MoCo6Ga (P4/mmm) by DFT (PBEsol) => calculated E$_{gap}$ 0.00 eV
MgO2 (Pa-3), -0.5% biaxial strain in the (001) plane by DFT (r2SCAN) => mean atomic volume 9.3 Å3/atom
rhombohedral Ca$_2$BaSeO$_6$ (R$\bar{3}$), (0001) biaxial strain, ε = -2% by DFT (r2SCAN) => strain energy 9.081 meV/atom, average in-plane stress (σ$_{xx}$ + σ$_{yy}$)/2 (tensile > 0) -5.251 GPa
Zn3Se2Te (P3m1) by DFT (PBEsol) => mean atomic volume 24.2 Å3/atom
Fe2SiGe (P4/mmm) by DFT (PBEsol) => density of states within about 0.4 eV of the Fermi energy 0.578 states/eV per atom, ω$_{max}$(Γ) of the simulation cell 350.6 cm^-1, E$_{mix}$ (ref. FeSi and FeGe, both Pm$\bar{3}$m) 38.01 meV/atom
tetragonal CuSrO$_2$, +1.5% axial strain in the [100] direction by DFT (r2SCAN) (remark: without LO-TO splitting) => top zone-centre optical mode 531 cm^-1; vs measured: unstrained CuSrO2 (Cmcm): highest zone-centre phonon 580 cm⁻¹ (single crystal, polarized far-infrared reflectivity fit)
tetragonal RbCsBr$_2$F$_2$ (I4mm) by PET-MAD-S 1.6 (machine-learned potential) => formation energy -2.04 eV atom⁻¹
monoclinic CuF$_3$ (copper(III) fluoride) (C2/m), (001) biaxial strain, ε = -1.6% by r2SCAN+D3(BJ) => magnetization M 0.50 μB/atom